compound, symmetry, case, lab value, method, remark, result
Au₂P, "Fd3̄m, No. 227", -, -, PET-OMat-S (machine-learned potential), -, lowest optical phonon at the zone centre (negative if imaginary) -194.7 cm⁻¹
Ga₄Na, "I4/mmm, No. 139", -, -, AM05, -, lowest optical phonon at the zone centre (negative if imaginary) 48.80 cm⁻¹
BiSbSe₃, "R3m, No. 160", -, -, DFT (LDA), -, lowest optical phonon at the zone centre (negative if imaginary) 51.70 cm⁻¹
Al₃Cu₃Ru₂, "P6̄m2, No. 187", -, -, SevenNet-l3i5 (machine-learned potential), -, lowest optical phonon at the zone centre (negative if imaginary) -74.15 cm⁻¹
Sn₂SSeTe₂, "C2/m, No. 12", -, -, SevenNet-0 (machine-learned potential), -, lowest optical phonon at the zone centre (negative if imaginary) 18.63 cm⁻¹
hexagonal La₂O₂S, -, -, -, DFT-PBEsol, -, lowest optical phonon at the zone centre (negative if imaginary) 105.8 cm⁻¹
ZnMgSe₂, "R3̄m, No. 166", -, -, DFT (LDA), doubtful, lowest optical phonon at the zone centre (negative if imaginary) 41.63 cm⁻¹
SnSiO4, Cmmm, "-4.5% biaxial strain in the (100) plane, other dimensions held", -, DFT-PBEsol, -, lowest optical phonon at the zone centre (negative if imaginary) 46.59 cm⁻¹
Sb2Se2Te, -, sheet, -, SevenNet-0 (machine-learned potential), -, lowest optical phonon at the zone centre (negative if imaginary) 35.69 cm⁻¹
LiAgPd₂, "Fm3̄m, No. 225", in the Pd₂AgCu lattice, -, PET-OMat-S (machine-learned potential), -, lowest optical phonon at the zone centre (negative if imaginary) 123.2 cm⁻¹
tetragonal CsO₂, "I4/mmm, No. 139", external pressure of 2 GPa, -, DFT (r2SCAN), -, lowest optical phonon at the zone centre (negative if imaginary) 161.3 cm⁻¹
Ni₆Pt₃Fe₂Mn, "Pmm2, No. 25", -, -, MACE-MPA-0 (machine-learned potential), -, lowest optical phonon at the zone centre (negative if imaginary) 78.81 cm⁻¹
CdPb2Te3, P-3m1, -, -, SevenNet-l3i5 (machine-learned potential), -, lowest optical phonon at the zone centre (negative if imaginary) 37.33 cm⁻¹
Ge2SeTe, P4/mmm, -, -, DFT (r2SCAN), -, lowest optical phonon at the zone centre (negative if imaginary) -128.0 cm⁻¹
cubic Rb₂SiF₆, -, +1% strain applied along the [001] axis, unstrained Rb2SiF6 (Fm-3m): refractive index 1.3534 (at 589 nm), DFT (r2SCAN), -, lowest optical phonon at the zone centre (negative if imaginary) 80.10 cm⁻¹; mean electronic relative permittivity 1.883; long-wavelength refractive index (mean over directions) 1.372; birefringence (extraordinary less ordinary index) 0.001
PbGeO₂, "P4/nmm, No. 129", -, -, vdW-DF-cx, -, lowest optical phonon at the zone centre (negative if imaginary) 35.82 cm⁻¹
hcp Ru, -, [0001]–[11̄00] shear strain: +3.38%, -, DFT-PBE, -, lowest optical phonon at the zone centre (negative if imaginary) 188.6 cm⁻¹
marcasite-type RuSb2, Pnnm, -, -, PET-MAD-S 1.6+D3(BJ) (machine-learned potential), -, lowest optical phonon at the zone centre (negative if imaginary) 91.44 cm⁻¹
CsNiCl3-type CdCsBr₃, -, -, "refractive index 1.76 (at 1000 nm, quoted in a review table)", DFT-PBE, -, lowest optical phonon at the zone centre (negative if imaginary) 17.36 cm⁻¹; mean electronic relative permittivity 3.261; long-wavelength refractive index (mean over directions) 1.806; birefringence (extraordinary less ordinary index) 0.071
Sn₂AgAu, "Imm2, No. 44", -, -, PET-OMat-S (machine-learned potential), -, lowest optical phonon at the zone centre (negative if imaginary) 34.32 cm⁻¹
AlGa, "R3̄m, No. 166", under biaxial strain of -3% in the (0001) plane, -, PBE+D4, "doubtful: the k-mesh, or the interpolation on it, may be too coarse", lowest optical phonon at the zone centre (negative if imaginary) 73.10 cm⁻¹
VTaSe₅, "I4mm, No. 107", -, -, PET-OMAD-S (machine-learned potential), -, lowest optical phonon at the zone centre (negative if imaginary) -25.70 cm⁻¹
ZnHgTe₂, "P3m1, No. 156", +0.5% strain applied along the [0001] axis, -, PET-OMat-S (machine-learned potential), -, lowest optical phonon at the zone centre (negative if imaginary) 27.99 cm⁻¹
Ge5Si3, P3m1, -, -, DFT-PBEsol, -, lowest optical phonon at the zone centre (negative if imaginary) 52.19 cm⁻¹
CrCl₃, -, "atomically thin sheet, in-plane strain: +3%, biaxial", -, MACE-MPA-0 (machine-learned potential), -, lowest optical phonon at the zone centre (negative if imaginary) 95.10 cm⁻¹
AlIn₂Sb₃, "P3m1, No. 156", -, -, PET-MAD-S 1.6+D3(BJ) (machine-learned potential), -, lowest optical phonon at the zone centre (negative if imaginary) 33.36 cm⁻¹
K2Ag2SeTe, P4mm, -, -, DFT-PBEsol, -, lowest optical phonon at the zone centre (negative if imaginary) 17.81 cm⁻¹
HfZrO₄, "I4̄m2, No. 119", -, -, MACE-MPA-0+D3(BJ) (machine-learned potential), -, lowest optical phonon at the zone centre (negative if imaginary) 109.1 cm⁻¹
2H-WSe₂, -, external pressure of 6 GPa, -, optB86b-vdW, -, lowest optical phonon at the zone centre (negative if imaginary) 36.88 cm⁻¹
Ga2AlAs2Sb, Imm2, -1.5% uniaxial strain along [100], -, DFT (r2SCAN), -, lowest optical phonon at the zone centre (negative if imaginary) 62.40 cm⁻¹
Au₂LiCsCl₆, "I4̄m2, No. 119", -, -, PBEsol+D3(BJ), -, lowest optical phonon at the zone centre (negative if imaginary) -168.9 cm⁻¹
β-Si₃N₄, "P6₃/m, No. 176", +1% strain applied along the [0001] axis, unstrained Si3N4 (P63/m): electronic permittivity 4, DFT-PBEsol, -, lowest optical phonon at the zone centre (negative if imaginary) 172.0 cm⁻¹; mean electronic relative permittivity 4.319